Formula & Symmetry & Case & Functional & Remark & Result & experimental value \\
\hline
NiLi & Pm-3m & in the LiAu lattice & GGA-PBE & doubtful & total magnetic moment per atom 0.00 μB per atom & - \\
AlIn2P2As & P3m1 & P = 1 GPa & PBE+D4 & - & theoretical E_gap 1.07 eV & - \\
rock-salt aluminum nitride & - & - & GGA-PBEsol & - & G_VRH 227.0 GPa; E_VRH 528.5 GPa; C11 452.6 GPa; C12 167.2 GPa; C44 309.8 GPa & AlN (P63mc): shear modulus = 126 GPa (ceramic, hot-pressed); AlN (hexagonal, P63mc): Young's modulus = 350 GPa (ceramic) \\
ordered PbS0.5Te0.5 & Pmm2 & -3% biaxial strain parallel to (100) & r2SCAN meta-GGA & - & volume per atom 30.8 Å³ per atom & - \\
Li2MgPb & Fm-3m & - & GGA-PBEsol & - & calculated density 5.334 g/cm3; mean distance to the closest neighbouring atom 2.916 angstrom; lattice parameter along the a axis 6.735 angstrom; ⟨dNN⟩ (Mg site, 8-fold coordination) 2.916 angstrom & a = 6.822 Å (diffraction) \\
B1 barium sulfide & - & +1% strain applied along the [110] axis & GGA-PBEsol & - & calculated density 4.378 g/cm3; mean distance to the closest neighbouring atom 3.172 angstrom; min. S–1NN distance 3.172 angstrom; maximum distance from S to its first-shell neighbors 3.182 angstrom; mean ε_trans -0.297 % & unstrained BaS (Fm-3m): density = 4.25 g/cm³ (given as specific gravity) \\
ZrCuBaO4 & I4mm & - & GGA-PBE & - & heat of formation -2.34 eV atom⁻¹ & - \\
VNb2N3 & Immm & P = 3 GPa & PET-OMat-S (machine-learned potential) & - & volume per atom 10.3 Å³ per atom & - \\
SnPtCoAu & F-43m & - & DFT-LDA & - & theoretical E_gap 0.00 eV & - \\
Pt2AgTi & P4/mmm & - & GGA-PBE & - & theoretical E_gap 0.00 eV & - \\
ordered WSe1.5Te0.5 & P3m1 & - & optB88-vdW & - & electron effective mass 0.49 m0 & - \\
ordered Sn0.125Si0.875C & Pm & shear strain of +4.5% between the [010] and [100] directions & GGA-PBEsol & - & reciprocal of the direction-averaged inverse hole effective mass 0.701 m0; strain-induced change in total energy 11.51 meV/atom; shearing stress 7.457 GPa & - \\
PdAu3 & C2/m & +1.6% biaxial strain in the (100) plane & SevenNet-l3i5 (machine-learned potential) & - & volume per atom 17.6 Å³ per atom & - \\
ordered GaP0.25As0.75 & R3m & - & PBE0 & - & theoretical Eg^dir 1.907 eV & GaP0.25As0.75 (alloy, F-43m): band gap = 1.72 eV (film, photoluminescence) \\
ordered Zr0.5Ti4.5Ge3 & Amm2 & +1.6% biaxial strain parallel to (010) & GGA-PBE & - & density of states within about 0.4 eV of the Fermi energy 0.793 states/eV per atom; strain-induced change in total energy 6.317 meV/atom; mean biaxial stress (tension positive) 3.645 GPa & - \\
Sr2GeTe3 & P-3m1 & - & GGA-PBEsol & - & heat of formation -1.13 eV atom⁻¹ & - \\
GdFePt & Imma & - & GGA-PBE & - & heat of formation -0.62 eV atom⁻¹ & - \\
PbGe2SnTe5 & P3m1 & - & GGA-PBE & - & density of states within about 0.2 eV of the Fermi energy 0.501 states/eV per atom & - \\
CuIrMo2 & Pmm2 & - & PET-OMAD-S (machine-learned potential) & - & volume per atom 14.0 Å³ per atom & - \\
TaLiF3 & P63/mmc & -0.8% strain applied along the [1-100] axis & GGA-PBEsol & - & lattice parameter along the a axis 5.448 angstrom; c-axis length 6.604 angstrom; calculated density 4.756 g/cm3; mean distance to the closest neighbouring atom 1.874 angstrom; min. Li–1NN distance 1.809 angstrom; maximum distance from Li to its first-shell neighbors 1.811 angstrom & - \\
Co2NiSi6 & P-3m1 & - & GGA-PBEsol & - & heat of formation -0.56 eV atom⁻¹ & - \\
CrMo2Sc & P2/m & - & GGA-PBE & - & heat of formation 0.23 eV atom⁻¹ & - \\
Sc2CdS4 & I-4 & - & GGA-PBE & - & volume per atom 27.6 Å³ per atom & - \\
As2YB3N6 & P3m1 & P = 8 GPa & PBE+D3(BJ) & - & density of states within about 0.4 eV of the Fermi energy 0.242 states/eV per atom & - \\